First-principles data

PBE+D3(BJ) gives In2Te5 [Cmc21] a computed widest gap near the Fermi level of 0.586 eV and a computed gap between filled and empty levels of 0.586 eV.
DFT (PBEsol) predicts that a Pb-on-Ga substitution in scandium gallium aluminum nitride (ScGa2AlN4) [P-42m, No. 111] (1 in every 8 substituted) has a net spin moment of the cell of 0.925 μB and a largest spin moment on one atom of 0.130 μB.
DFT (LDA) predicts that the (010) surface of SnGeS2 [Cm] (3.9 Å film) has an ionization potential of 5.04 eV.
DFT (r2SCAN) gives magnesium zinc cadmium oxide (MgZnCdO3) [Cm, No. 8] a computed band gap of 1.08 eV.
DFT (PBE) gives the (1 0 0) face of MnP-type TeZr (11.1-Å-thick slab) a mean distance to the nearest neighbour of 2.918 Å, a distance between the film's outermost nuclei of 10.61 Å and a shortest distance between two atoms of 2.865 Å.
DFT (LDA) gives a freestanding sheet of β-GaSe (layer count 1) a cleavage energy of 0.14 J/m2.
AM05 predicts that the (1 0 0) face of Pb5S4Se [Immm, No. 71] (4.3-Å-thick slab) has an electron affinity of 3.02 eV.
DFT (LDA) gives Cd4MgSTe4 [Cm, No. 8] a hole mass (harmonic mean over directions) of 0.195 m_e.
PET-OMAD-S (machine-learned potential) gives TiWAlSn3 [Cc] a formation energy of -0.04 eV/atom.
DFT (PBEsol) gives the (11-20) face of copper niobium oxide (CuNbO3) [R-3c, No. 167] (5.1-Å-thick slab) an ionization potential of 5.79 eV.
PBEsol+D3 predicts that a Ge-on-Bi substitution in bismuth aluminum oxide (BiAl3O6) [R3, No. 146] (1 in every 4 substituted) has a net spin moment of the cell of 1 μB and a largest spin moment on one atom of 0.281 μB.
RPBE predicts that scandium aluminum oxide (ScAlO3) [R-3c, No. 167] has a volume of 9.9 Å³/atom. Measurements on ScAlO3 (Pnma) find a volume of 9.30 Å³/atom (283 K, diffraction).
PBEsol+D3 gives the (0001) face of α-Ga2O3 (4.5-Å-thick slab) an electron affinity of 3.74 eV. In experiments on Ga2O3 (β), the electron affinity is 4 eV (bulk).
DFT (r2SCAN) predicts that a Si-on-Al substitution (site 2 of 2) in gallium aluminum arsenide (GaAl3As4) [P-3m1, No. 164] (1 in every 12 substituted) has a density of states within about 0.4 eV of the Fermi level of 0.258 states/eV per atom.
DFT (PBEsol) predicts that NaInS2 [R-3m] has a volume of 20.7 Å³/atom. Experiment gives it a volume of 20.76 Å³/atom (diffraction).
rev-vdW-DF2 predicts that C3Hf3N3Ti2Zr [P31m, No. 157] has a computed band gap of 0.00 eV.
DFT (PBEsol) gives the (0001) surface of Lu2S3 [R-3c] (12.0 Å film) a mean distance to the nearest neighbour of 2.597 Å, a distance between the film's outermost nuclei of 9.169 Å and a shortest distance between two atoms of 2.538 Å.
AM05 gives the (1 0 0) face of Ba2F2Mn2OSe2 [I4/mmm, No. 139] (4.2-Å-thick slab) an electron affinity of 3.33 eV.
DFT (PBE) predicts that Sn7Si5 [P3m1] has a density of states within about 0.4 eV of the Fermi level of 0.190 states/eV per atom.
DFT (PBE) gives the (010) surface of Sb2SSeTe [P21/m] (6.1 Å film) (remark: doubtful: the cell's symmetry or starting geometry may have kept it from a lower structure) an ionization potential of 4.80 eV.
DFT (r2SCAN) predicts that a neutral C vacancy (site 3 of 3) in Si5C3Ge2 [Cm] (30-atom cell) has a density of states within about 0.4 eV of the Fermi level of 0.186 states/eV per atom.
hybrid DFT (HSE06) predicts that the (11-20) face of Al2AsBi [R3m, No. 160] (4.2-Å-thick slab) has an electron affinity of 3.32 eV.
DFT (PBE) gives Ge4PbSi2Sn [Fmm2, No. 42] (remark: doubtful: it includes the strain energy of another functional's geometry) an energy of mixing from SnSiGe2 and PbSiGe2 in the Pmm2 structure of 1.558 meV/atom.
PET-OMat-S (machine-learned potential) predicts that ZrTiSi2 [Pmn21] (remark: without LO-TO splitting) has a highest zone-center phonon of 410 cm-1.
DFT (r2SCAN) gives a neutral Si-on-vanadium antisite in A15 SiV3 [Pm-3n, No. 223] (Si-rich limit, 32-atom supercell) a formation energy of -0.75 eV.
DFT (PBE) gives the (1 0 0) face of manganese tin germanide (MnSnGe) [P4/nmm, No. 129] (10.8-Å-thick slab) (remark: not the ground state) a mean distance to the nearest neighbour of 2.580 Å, a distance between the film's outermost nuclei of 9.223 Å and a shortest distance between two atoms of 2.449 Å.
PET-OMat-S (machine-learned potential) predicts that a neutral Ge vacancy defect in GeRu4Si3 [R3, No. 146] (relative to the pure elements, supercell of 32 atoms) has a formation energy of 2.23 eV.
SevenNet-l3i5 (machine-learned potential) gives a Cu-on-Ni substitution in CaF2-type NiSi2 (1 in every 8 substituted) a substitution energy of 1.84 eV.
DFT (r2SCAN) predicts that the (0 0 1) face of rocksalt MgO (10.5-Å-thick slab) has a surface energy of 1.10 J/m2. When it is measured, the surface energy is 1.15 J/m² ((001) face, extrapolated to 0 K).
MACE-MPA-0 (machine-learned potential) predicts that cobalt manganese tungsten phosphide (Co2MnWP2) [Pmn2_1, No. 31] has a formation energy of -0.55 eV/atom.
PBE0 predicts that a freestanding sheet of S3SeSn2 [C2/m, No. 12] (layer count 1) has a computed band gap of 2.46 eV.
vdW-DF-cx predicts that a freestanding sheet of niobium tungsten sulfide (NbWS4) [Cm, No. 8] (layer count 2) has a work function of 5.89 eV.